DFT results

SnCu2Sb (No. 187), lattice parameters set to Ni2SnSb values / DFT (PBEsol) / DOS within ~0.2 eV of E_F 0.345 states/eV per atom
PtTiTaSe6 (No. 8) / rev-vdW-DF2 (remark: doubtful: this method may have relaxed the cell to another structure than the given one) / DOS within ~0.2 eV of E_F 0.515 states/eV per atom
Lu3NbO7 (Cmcm), on the lattice of La3NbO7 / hybrid DFT (HSE06) / computed direct band gap 4.269 eV / hole eff. mass (directional harmonic avg.) 1.653 mₑ; vs measured: unstrained Lu3NbO7 (alloy, Fm-3m): band gap 3.8 eV (absorption edge in optical transmission)
AgSbTe2 (R-3m) / DFT (r2SCAN) / DOS within ~0.2 eV of E_F 0.214 states/eV per atom / average v_F 5.682 10⁵ m/s / G_Hill 19.54 GPa / Hill Young's modulus E_H 52.26 GPa / relative energy E_rel (reference: Cmmm structure) -101.2 meV per atom / isotropic Poisson ratio (VRH) 0.337
AlAg3Mn2 (No. 99) / PET-OMat-S (machine-learned potential) / elastic modulus C44 52.98 GPa / isotropic Poisson ratio (VRH) 0.325 / v_L (polycrystal) 4.184 km/s / polycrystalline transverse sound velocity 2.129 km/s / Debye temperature derived from elastic moduli 281.2 K
Cu2ZnGeSTe3 (Amm2), at 6 GPa / WC / DOS within ~0.4 eV of E_F 0.297 states/eV per atom
Ba2N6BrF (No. 6) / DFT (r2SCAN) / formation enthalpy -1.21 eV/atom
PdPt4MgSb (No. 123) / TM / formation enthalpy -0.46 eV/atom
In4Ga3As4Sb3 (No. 160), at p = 6 GPa / PET-OMat-S+D3(BJ) (machine-learned potential) / cell volume per atom 26.1 Å3/atom
C24H20O4 (No. 14), at p = 4 GPa / TASK / computed energy band gap 0.31 eV
SiGe4C3 (No. 121) / PET-MAD-S 1.6 (machine-learned potential) / cell volume per atom 14.1 Å3/atom
InAg4Pt (No. 187) / MACE-MPA-0 (machine-learned potential) / bulk modulus 91 GPa
Rb2KIn3Sb2 (R-3m) / MACE-MPA-0 (machine-learned potential) / formation enthalpy -0.15 eV/atom
CoMn2S2O4 (No. 8), [010] axis strained by +1.6%, remaining dimensions unchanged / r2SCAN+rVV10 / DOS within ~0.2 eV of E_F 0.264 states/eV per atom / spin polarization near the Fermi level -28.74 % / largest atomic spin magnetic moment 2.771 Bohr magnetons / strain-induced change in total energy 1.965 meV per atom / uniaxial stress σ (positive in tension) 2.501 GPa
BaSrCu2Se2F2 (P4mm) / SevenNet-l3i5 (machine-learned potential) / cell volume per atom 19.8 Å3/atom
Pd8Fe (No. 139), alternating spin-up and spin-down (101) planes / DFT (PBEsol) / cell volume per atom 14.3 Å3/atom
CaClI (C2/m) / vdW-DF2 (remark: doubtful) / average electron effective mass 0.94 mₑ
ordered Sc3As2Te0.5S0.5 (No. 12), uniaxial strain ε = +2% along [001] / HSEsol / computed energy band gap 0.00 eV
Ti2NbTe4 (C2/m) / TM / net magnetization 0.13 μ_B/atom
Sn4AgAuPd2 (No. 164), uniaxial strain ε = +1.5% along [0001] / DFT (LDA) / DOS within ~0.2 eV of E_F 0.364 states/eV per atom
In4NAs3 (P3m1) / GFN1-xTB (tight binding) / cell volume per atom 24.8 Å3/atom
Ir2W (No. 12) / DFT (r2SCAN) / formation enthalpy -0.22 eV/atom
GaGdO3 (No. 221) / DFT (LDA) / net magnetization 1.40 μ_B/atom
ZnO (No. 156), +3.6% (0001) biaxial strain, out-of-plane dimension fixed / PET-OMAD-S (machine-learned potential) / strain-induced change in total energy 28.91 meV per atom / ⟨σ_∥⟩ (tension positive) 10.14 GPa